{"compound": "Ba2F8Ge", "space_group": "C2/m", "method": "GW (G0W0 from PBEsol)", "calculated energy gap [eV]": 9.12}
{"compound": "Ga2In4SSe5", "space_group": "P3m1", "system": "under 6 GPa", "method": "r²SCAN+D3(BJ)", "calculated energy gap [eV]": 1.08}
{"compound": "ordered Mg0.5Zn0.5Co2S4", "space_group": "F-43m", "system": "-2% (111) biaxial strain", "method": "DFT-HSE06", "calculated energy gap [eV]": 1.60}
{"compound": "ordered GaTe0.5S0.5", "space_group": "R3m", "system": "uniaxial [1-100] strain of -3%, laterally clamped", "method": "rev-vdW-DF2", "calculated energy gap [eV]": 0.37}
{"compound": "AlAu2GaSr", "space_group": "I-4m2", "system": "fixed SrPt2GaAl cell", "method": "OFR2", "calculated energy gap [eV]": 0.00}
{"compound": "SeTl2", "space_group": "P-3m1", "method": "DFT-r2SCAN", "calculated energy gap [eV]": 0.00}
{"compound": "ordered Ga0.5Al0.5P0.5As0.5", "space_group": "Pmm2", "method": "M08-SO", "calculated energy gap [eV]": 3.54}
{"compound": "AlAsS2", "space_group": "P2/c", "system": "at 3 GPa", "method": "DFT-HSE06", "calculated energy gap [eV]": 0.00}
{"compound": "O3SSi2", "space_group": "P1", "system": "P1 configuration, 42% heteroatomic pairs", "method": "DFT-HSE06", "calculated energy gap [eV]": 5.80}
{"compound": "KLiSn4Cl10", "space_group": "I422", "method": "rev-vdW-DF2", "calculated energy gap [eV]": 2.87}
{"compound": "BiS2", "space_group": "C2/c", "method": "DFT-HSE06", "calculated energy gap [eV]": 1.12, "measured": "BiS2 (C2/m): optical gap 1.1 eV (at an unstated temperature, by UV-Vis-NIR spectroscopy)"}
{"compound": "ordered MgBe2Se1.5Te1.5", "space_group": "P3m1", "system": "fixed Cd2Be4Se3Te3 cell", "method": "DFT-HSE06", "calculated energy gap [eV]": 2.04}